MgRb4P2 (R-3m, no. 166); PET-MAD-S 1.6 (machine-learned potential); atomic volume 41.3 A^3/atom
Zn2Cu3Ta (P4/mmm, no. 123); DFT (PBEsol); atomic volume 13.1 A^3/atom
Cu6S2Se (I4/mmm, no. 139); HISS; atomic volume 15.1 A^3/atom
TiGeO4 (I-4m2, no. 119), 1/1 superlattice; rigid-ion Morse (force field); atomic volume 10.8 A^3/atom
Hf2Si (I4/mcm), +2.4% biaxial strain in the (001) plane; DFT (LDA); atomic volume 18.4 A^3/atom
AuAg3La2Si4 (C222, no. 21), under an applied pressure of 4.5 GPa; DFT (PBEsol); atomic volume 18.4 A^3/atom
Sn2VSe6 (R-3, no. 148); DFT (LDA) (remark: not the ground state; doubtful); atomic volume 22.4 A^3/atom
HgPb3STe3 (R3m, no. 160); PET-OMAD-S (machine-learned potential); atomic volume 29.8 A^3/atom
SrCo2P2 (P3221); PBEsol+U; atomic volume 15.4 A^3/atom [observed: SrCo2P2 (I4/mmm): volume = 16.71 Å³/atom (diffraction)]
Zn2Ba2SiGe (P-6m2, no. 187); PET-MAD-S 1.6 (machine-learned potential); atomic volume 27.1 A^3/atom
Au2Rb5CsC8N8 (P1, no. 1); DFT (PBEsol) (remark: doubtful: the cell isn't fully relaxed); atomic volume 22.5 A^3/atom
FePSe (Pmn21, no. 31); r2SCAN+rVV10; atomic volume 14.7 A^3/atom
Au4In3GaO8 (P-3m1); PET-MAD-S 1.6 (machine-learned potential); atomic volume 14.1 A^3/atom
CuY3 (P4/mmm, no. 123); DFT (r2SCAN); atomic volume 27.2 A^3/atom
AlCoIrTi (F-43m, no. 216); DFT (LDA); atomic volume 12.8 A^3/atom
TaNb2Os3Rh6 (C2/m); DFT (PBEsol); atomic volume 14.4 A^3/atom
SnMgAu2Sr (I-4m2, no. 119); PET-MAD-S 1.6 (machine-learned potential); atomic volume 24.1 A^3/atom
AuAgRb2S2 (P-6m2, no. 187); hybrid DFT (HSE06); atomic volume 27.1 A^3/atom
α-SnS (Pnma), -2.25% uniaxial strain along [010]; DFT (r2SCAN); atomic volume 25.6 A^3/atom [observed: unstrained SnS (Pnma): volume = 24.54 Å³/atom (diffraction)]
Lu4SnC2Bi (P-6m2); hybrid DFT (HSE06); atomic volume 21.0 A^3/atom
Li2AuGe (F-43m); DFT (PBEsol); atomic volume 14.5 A^3/atom [observed: volume = 14.68 Å³/atom (diffraction)]
Al4N3P (P-43m, no. 215), +0.75% (001) biaxial strain; DFT (r2SCAN); atomic volume 12.7 A^3/atom
Y2B3C (Imm2, no. 44); DFT (r2SCAN); atomic volume 11.3 A^3/atom
w-InN; r2SCAN+D3(BJ); atomic volume 15.5 A^3/atom [observed: volume = 15.39 Å³/atom (diffraction)]
Al2W (Cmcm, no. 63), under an applied pressure of 1.5 GPa; optB86b-vdW; atomic volume 15.0 A^3/atom
Ga4B2PSb5 (P3m1); MACE-MPA-0 (machine-learned potential); atomic volume 24.1 A^3/atom
NiGdCdGe2 (F222, no. 22); hybrid DFT (HSE06); atomic volume 18.6 A^3/atom
NbTaIn2O8 (P2, no. 3); PET-OMAD-S (machine-learned potential); atomic volume 12.1 A^3/atom
AlZnTi (P-6m2, no. 187); HSEsol; atomic volume 15.0 A^3/atom
xenotime-type LuPO4; DFT (LDA); atomic volume 11.1 A^3/atom [observed: volume = 11.44 Å³/atom (298 K, diffraction)]
Pt4Cu (I4/m, no. 87); PET-MAD-S 1.6 (machine-learned potential); atomic volume 14.7 A^3/atom
TiMgO3 (Cmcm, no. 63); DFT (LDA); atomic volume 9.3 A^3/atom [observed: TiMgO3 (R-3): volume = 10.25 Å³/atom (diffraction)]